{"compound": "rutile SnO2", "space_group": "P42/mnm", "method": "DFT-PBE", "average volume per atom [Å³/atom]": 13, "observed": "volume 11.91 Å³/atom (diffraction)"}
{"compound": "L21 MnFe2Si", "method": "MACE-MPA-0 (machine-learned potential)", "average volume per atom [Å³/atom]": 11, "observed": "volume 10.92 Å³/atom (diffraction)"}
{"compound": "PtLiAgH2", "space_group": "C2/c", "method": "DFT (LDA)", "average volume per atom [Å³/atom]": 10}
{"compound": "Ba2LaNbO6", "space_group": "C2/m", "method": "PET-MAD-S 1.6 (machine-learned potential)", "average volume per atom [Å³/atom]": 16, "observed": "volume 15.61 Å³/atom (300 K, diffraction)"}
{"compound": "ordered Al0.25In0.75N", "space_group": "P3m1", "method": "DFT-PBE", "average volume per atom [Å³/atom]": 15}
{"compound": "ordered Hf0.4Zr0.6N", "space_group": "C2/m", "method": "MACE-MPA-0 (machine-learned potential)", "average volume per atom [Å³/atom]": 12}
{"compound": "CsRbH4P2O8", "space_group": "Pm", "method": "MACE-MPA-0 (machine-learned potential)", "average volume per atom [Å³/atom]": 15}
{"compound": "ordered Sc0.5Al0.5N", "space_group": "C2/m", "method": "DFT-PBEsol", "average volume per atom [Å³/atom]": 10}
{"compound": "ZnTe (zinc telluride)", "method": "SevenNet-0 (machine-learned potential)", "average volume per atom [Å³/atom]": 30, "observed": "volume 28.22 Å³/atom (diffraction)"}
{"compound": "Pt4Se4Te3S", "space_group": "P3m1", "method": "PBE+D3(BJ)", "average volume per atom [Å³/atom]": 21}
{"compound": "Cs2PtF6 (cesium hexafluoroplatinate(IV))", "space_group": "Fm-3m", "method": "DFT-r2SCAN", "average volume per atom [Å³/atom]": 20}
{"compound": "Ni2Si (dinickel silicide)", "space_group": "Fm-3m", "method": "MACE-MPA-0 (machine-learned potential)", "average volume per atom [Å³/atom]": 13, "observed": "Ni2Si (P63/mmc): volume 10.51 Å³/atom (diffraction)"}
{"compound": "HfSiTe (hafnium silicon telluride)", "space_group": "P4/nmm", "method": "MACE-MPA-0 (machine-learned potential)", "average volume per atom [Å³/atom]": 22, "observed": "volume 21.84 Å³/atom (diffraction)"}
{"compound": "InAlPAs", "space_group": "R3m", "method": "DFT-PBEsol", "average volume per atom [Å³/atom]": 24}
{"compound": "YAlGa2N4", "space_group": "R-3m", "method": "PET-MAD-S 1.6 (machine-learned potential)", "average volume per atom [Å³/atom]": 10}
{"compound": "CdAlInO4", "space_group": "Imma", "method": "MACE-MPA-0 (machine-learned potential)", "average volume per atom [Å³/atom]": 13}
{"compound": "D022 VPd3", "space_group": "I4/mmm", "method": "DFT-PBEsol", "average volume per atom [Å³/atom]": 14, "observed": "volume 14.34 Å³/atom (diffraction)"}
{"compound": "NiFe", "space_group": "Pmma", "method": "DFT-r2SCAN", "average volume per atom [Å³/atom]": 11, "observed": "NiFe (P4/mmm): volume 11.49 Å³/atom (diffraction)"}
{"compound": "Ge2TeS", "space_group": "P4/mmm", "method": "RPBE", "average volume per atom [Å³/atom]": 25}
{"compound": "CoRu", "space_group": "P4/mmm", "method": "MACE-MPA-0 (machine-learned potential)", "average volume per atom [Å³/atom]": 12}
{"compound": "Zr2PtNi", "space_group": "Amm2", "method": "PET-OMat-S (machine-learned potential)", "average volume per atom [Å³/atom]": 18}
{"compound": "ordered Sn0.75Ge0.25S2", "space_group": "P2/m", "method": "r2SCAN+D3(BJ)", "average volume per atom [Å³/atom]": 22}
{"compound": "ordered Ge0.5Si0.5O2", "space_group": "C222_1", "method": "MACE-MPA-0 (machine-learned potential)", "average volume per atom [Å³/atom]": 16}
{"compound": "baddeleyite-type TaNO", "method": "SevenNet-0+D3(BJ) (machine-learned potential)", "average volume per atom [Å³/atom]": 11, "observed": "volume 10.76 Å³/atom (diffraction)"}